DFT results

With r2SCAN meta-GGA, we obtain for Nb11Ru in Immm (+1.5% uniaxial deformation along [010]) a lattice constant a of 4.649 Å, a unit-cell edge length b of 6.654 Å, a c-axis lattice parameter of 13.67 Å, a ρ_calc of 8.823 g/cm³, a mean distance to the closest neighbouring atom of 2.793 Å and a smallest first-neighbour distance of niobium of 2.773 Å.

With r2SCAN+D3(BJ), we obtain for TaPtS2Se2 in Cm a lattice constant a of 13.20 Å, a unit-cell edge length b of 3.507 Å, a c-axis lattice parameter of 5.998 Å, a ρ_calc of 7.989 g/cm³, a mean distance to the closest neighbouring atom of 2.436 Å and a conventional-cell β of 116.4 degrees.

With DFT (PBEsol), we obtain for MnFe8Pt3 in P2/m (remark: not the ground state) a lattice constant a of 5.178 Å, a unit-cell edge length b of 3.717 Å, a c-axis lattice parameter of 8.059 Å, a ρ_calc of 12.08 g/cm³, a mean distance to the closest neighbouring atom of 2.553 Å and a conventional-cell β of 105.5 degrees.

In the lab, TiO2 (I41/amd) shows a = 3.776, c = 9.486 Å (anatase) and a density of 3.894 g/cm³ (anatase, 298 K, X-ray density from lattice parameters). Calculations on anatase TiO2 in I4_1/amd with HSE06 hybrid DFT yield a lattice constant a of 3.762 Å, a c-axis lattice parameter of 9.603 Å, a ρ_calc of 3.902 g/cm³, a mean distance to the closest neighbouring atom of 1.928 Å, a smallest first-neighbour distance of titanium of 1.928 Å and a maximum distance from Ti to its first-shell neighbors of 1.980 Å.

Calculations on C2Cl6Se in P2_1/m (at 3 GPa) with r2SCAN+D3(BJ) yield a lattice constant a of 6.118 Å, a unit-cell edge length b of 9.343 Å, a c-axis lattice parameter of 6.726 Å, a ρ_calc of 2.737 g/cm³, a mean distance to the closest neighbouring atom of 1.801 Å and a d_avg (Cl site to first-shell neighbours) of 1.919 Å.

Calculations on Nb3TeI7 in P3m1 (+1.6% uniaxial strain along [11-20]) with r2SCAN+D3(BJ) yield a lattice constant a of 7.675 Å, a c-axis lattice parameter of 6.928 Å, a ρ_calc of 6.024 g/cm³, a mean distance to the closest neighbouring atom of 2.808 Å, a smallest first-neighbour distance of niobium of 2.705 Å and a maximum distance from Nb to its first-shell neighbors of 3.081 Å.

With r2SCAN meta-GGA, we obtain for LiTaO2 in P6_3/mmc a lattice constant a of 2.894 Å, a c-axis lattice parameter of 10.47 Å, a ρ_calc of 9.612 g/cm³ and a mean distance to the closest neighbouring atom of 2.114 Å.

As measured, C4H10F4GeS2 (P21/c) has a = 7.115, b = 11.182 Å (single crystal, 120 K, single-crystal X-ray diffraction, on the paper's own axes). With r2SCAN+D3(BJ), we obtain for C4H10F4GeS2 in P21/c (at 6 GPa) a lattice constant a of 6.480 Å, a unit-cell edge length b of 10.66 Å, a c-axis lattice parameter of 11.06 Å, a ρ_calc of 2.594 g/cm³, a mean distance to the closest neighbouring atom of 1.315 Å and a smallest first-neighbour distance of carbon of 1.080 Å.

Calculations on RuFeP2 in P2_1/m (biaxially strained by -0.5% in the (001) plane) with DFT (PBEsol) yield a lattice constant a of 5.286 Å, a unit-cell edge length b of 3.034 Å, a c-axis lattice parameter of 5.978 Å, a ρ_calc of 7.584 g/cm³, a mean distance to the closest neighbouring atom of 2.258 Å and a smallest first-neighbour distance of ruthenium of 2.344 Å.

Calculations on Ru4PtNi in Pm with r2SCAN meta-GGA yield a lattice constant a of 5.413 Å, a unit-cell edge length b of 4.257 Å, a c-axis lattice parameter of 7.086 Å, a ρ_calc of 13.62 g/cm³, a mean distance to the closest neighbouring atom of 2.604 Å and a conventional-cell β of 100.7 degrees.

With r2SCAN meta-GGA, we obtain for KReBr6 in R-3 a lattice constant a of 6.986 Å, a c-axis lattice parameter of 18.97 Å, a ρ_calc of 4.379 g/cm³ and a mean distance to the closest neighbouring atom of 2.593 Å.

Calculations on YIr2P2 in P4/nmm with r2SCAN meta-GGA yield a lattice constant a of 4.110 Å, a c-axis lattice parameter of 9.521 Å, a ρ_calc of 11.05 g/cm³ and a mean distance to the closest neighbouring atom of 2.505 Å.

With r2SCAN meta-GGA, we obtain for PdNi2B in Cmcm (+1% biaxial strain in the (001) plane) a lattice constant a of 2.995 Å, a unit-cell edge length b of 8.403 Å, a c-axis lattice parameter of 6.575 Å, a ρ_calc of 9.417 g/cm³, a mean distance to the closest neighbouring atom of 2.103 Å and a smallest first-neighbour distance of palladium of 2.290 Å.

With r2SCAN meta-GGA, we obtain for NaLaNiCuAs2 in P-6m2 (biaxially strained by +1.6% in the (0001) plane) a lattice constant a of 4.161 Å, a c-axis lattice parameter of 16.55 Å, a ρ_calc of 5.807 g/cm³, a mean distance to the closest neighbouring atom of 2.630 Å, a smallest first-neighbour distance of lanthanum of 3.047 Å and a maximum distance from La to its first-shell neighbors of 3.285 Å.

Calculations on ZrCr6Ge6 in P6/mmm (-0.75% uniaxial deformation along [0001]) with r2SCAN meta-GGA yield a lattice constant a of 5.018 Å, a c-axis lattice parameter of 8.172 Å, a ρ_calc of 7.817 g/cm³, a mean distance to the closest neighbouring atom of 2.532 Å, a smallest first-neighbour distance of zirconium of 2.812 Å and a maximum distance from Zr to its first-shell neighbors of 3.230 Å.

With HSE06 hybrid DFT, we obtain for SrTlO6I in P312 (-2% uniaxial deformation along [1-100]) a lattice constant a of 5.439 Å, a c-axis lattice parameter of 5.264 Å, a ρ_calc of 6.244 g/cm³, a mean distance to the closest neighbouring atom of 1.985 Å, a smallest first-neighbour distance of iodine of 1.868 Å and a maximum distance from I to its first-shell neighbors of 1.879 Å.

Calculations on In7Te in Fm-3m (-1.6% uniaxial deformation along [111]) with r2SCAN meta-GGA (remark: doubtful: the k-mesh, or the interpolation on it, may be too coarse) yield a lattice constant a of 9.595 Å, a ρ_calc of 7.005 g/cm³, a maximum distance from Te to its first-shell neighbors of 3.415 Å and an average transverse strain of 0.449 %.

When AgMnF3 (Pm-3m) is measured, a = 4.03 Å (cubic perovskite). Calculations on AgMnF3 in Pm-3m with r2SCAN meta-GGA yield a lattice constant a of 4.095 Å.

With DFT (PBEsol), we obtain for MnPtCo3Ni3 in Amm2 (biaxially strained by +1.5% in the (010) plane) a lattice constant a of 3.641 Å, a unit-cell edge length b of 6.885 Å, a c-axis lattice parameter of 7.311 Å, a ρ_calc of 10.93 g/cm³, a mean distance to the closest neighbouring atom of 2.478 Å and a smallest first-neighbour distance of manganese of 2.474 Å.

Calculations on TiNb2Si2 in P4/mbm with r2SCAN meta-GGA yield a lattice constant a of 6.666 Å, a c-axis lattice parameter of 3.491 Å, a ρ_calc of 6.205 g/cm³, a mean distance to the closest neighbouring atom of 2.513 Å, a smallest first-neighbour distance of niobium of 2.574 Å and a maximum distance from Nb to its first-shell neighbors of 2.668 Å.

Calculations on Ba3Mg3CdAu4 in Cm with DFT (PBEsol) yield a lattice constant a of 17.55 Å, a unit-cell edge length b of 4.490 Å, a c-axis lattice parameter of 8.270 Å, a ρ_calc of 7.971 g/cm³, a mean distance to the closest neighbouring atom of 2.964 Å and a conventional-cell β of 117.7 degrees.

In the lab, Ge3Bi2Te6 (R-3m) shows a = 4.278 Å (trigonal) and a density of 7.111 g/cm³ (trigonal, calculated from lattice parameters). With r2SCAN+rVV10, we obtain for Ge3Bi2Te6 in R-3m a lattice constant a of 4.283 Å, a c-axis lattice parameter of 62.77 Å, a ρ_calc of 7.001 g/cm³ and a mean distance to the closest neighbouring atom of 3.004 Å.

Experiment gives Cs2NaScCl6 (Fm-3m) a = 10.488 Å (X-ray powder diffraction). With HSE06 hybrid DFT, we obtain for Cs2NaScCl6 double perovskite in Fm-3m a lattice constant a of 10.60 Å, a ρ_calc of 3.049 g/cm³ and a mean distance to the closest neighbouring atom of 2.776 Å.

With r2SCAN meta-GGA, we obtain for Hf3Pd2In3 in P-62m a lattice constant a of 7.457 Å, a c-axis lattice parameter of 3.323 Å, a ρ_calc of 11.34 g/cm³ and a mean distance to the closest neighbouring atom of 2.844 Å.

In the lab, C5H6IN3O2 (P212121) shows a = 6.702, b = 9.243, c = 13.476 Å (173 K, diffraction, on the paper's own axes). With r2SCAN+D3(BJ), we obtain for C5H6IN3O2 in P2_12_12_1 (at 0.5 GPa) a lattice constant a of 6.683 Å, a unit-cell edge length b of 8.712 Å, a c-axis lattice parameter of 13.57 Å, a ρ_calc of 2.244 g/cm³, a mean distance to the closest neighbouring atom of 1.201 Å and a smallest first-neighbour distance of oxygen of 1.229 Å.

When CrB (MoB type (low-temperature modification), I41/amd) at ambient pressure is measured, a = 2.94, c = 15.72 Å. When CrB (tetragonal, I41/amd) at ambient pressure is measured, the density is 6.14 g/cm³ (theoretical density). Calculations on tetragonal CrB in I41/amd (at 5 GPa) with r2SCAN meta-GGA yield a lattice constant a of 2.888 Å, a c-axis lattice parameter of 15.53 Å, a ρ_calc of 6.441 g/cm³, a mean distance to the closest neighbouring atom of 1.950 Å, a smallest first-neighbour distance of chromium of 2.135 Å and a maximum distance from Cr to its first-shell neighbors of 2.245 Å.

Calculations on CoCu11 in C2/m (biaxially strained by +1.5% in the (010) plane) with r2SCAN meta-GGA yield a lattice constant a of 8.522 Å, a unit-cell edge length b of 7.530 Å, a c-axis lattice parameter of 4.443 Å, a ρ_calc of 8.974 g/cm³, a mean distance to the closest neighbouring atom of 2.509 Å and a smallest first-neighbour distance of cobalt of 2.511 Å.

Calculations on LiCdInTe2Se in Cm with HSE06 hybrid DFT yield a lattice constant a of 4.489 Å, a unit-cell edge length b of 6.323 Å, a c-axis lattice parameter of 7.698 Å, a ρ_calc of 4.998 g/cm³ and a mean distance to the closest neighbouring atom of 2.649 Å.

With DFT (PBEsol), we obtain for IrCo2Cu2Al in Imm2 (at 6 GPa) a lattice constant a of 4.096 Å, a unit-cell edge length b of 4.878 Å, a c-axis lattice parameter of 7.097 Å, a ρ_calc of 10.87 g/cm³, a mean distance to the closest neighbouring atom of 2.381 Å and a smallest first-neighbour distance of aluminum of 2.379 Å.

Calculations on Ca2Ag7AuP4 in Pm (+2.4% biaxial strain in the (001) plane) with r2SCAN meta-GGA yield a lattice constant a of 8.071 Å, a unit-cell edge length b of 4.260 Å, a c-axis lattice parameter of 7.803 Å, a ρ_calc of 7.155 g/cm³, a mean distance to the closest neighbouring atom of 2.603 Å and a smallest first-neighbour distance of phosphorus of 2.450 Å.

With r2SCAN meta-GGA, we obtain for Sn2Ge5Se7 in R-3m a lattice constant a of 4.043 Å, a c-axis lattice parameter of 69.82 Å, a ρ_calc of 5.812 g/cm³, a mean distance to the closest neighbouring atom of 2.856 Å, a smallest first-neighbour distance of germanium of 2.824 Å and a maximum distance from Ge to its first-shell neighbors of 2.828 Å.

With DFT (PBEsol), we obtain for Mn4FeNi3 in Pmmm a lattice constant a of 2.909 Å, a unit-cell edge length b of 3.986 Å, a c-axis lattice parameter of 7.970 Å, a ρ_calc of 8.117 g/cm³, a mean distance to the closest neighbouring atom of 2.453 Å and a smallest first-neighbour distance of nickel of 2.464 Å.